compound	symmetry	experiment	method	average volume per atom [Å3/atom]
orthorhombic PbSO₄	Cmcm	-	r2SCAN	15.2
hexagonal MgLiBO₃	P6₃/m	-	r2SCAN	9.2
hexagonal Ga₂Sr	P6/mmm	-	r2SCAN	25.6
trigonal Al₂CaGe₂	P3̄m1	volume 21.68 Å³/atom (293 K, diffraction)	r2SCAN	21.5
tetragonal ZnAc₂O₄	I4/mmm	-	r2SCAN	14.9
LiLuC	F-43m	-	r2SCAN+D4	13.8
orthorhombic ZnOHF	Pnma	volume 9.38 Å³/atom (diffraction)	r2SCAN+rVV10	9.2
orthorhombic CrLi₂O₃	Fddd	-	r2SCAN+U	8.3
orthorhombic AlMoSi	Fdd2	-	r2SCAN	14.2
CsRb(BF4)2	R-3m	-	r2SCAN	16.7
trigonal CdO₂H₂	P3̄m1	CdO2H2 (Cm): volume 9.85 Å³/atom (diffraction)	r2SCAN+D4	9.8
tetragonal Al₂BaS₄	I422	-	r2SCAN	25.8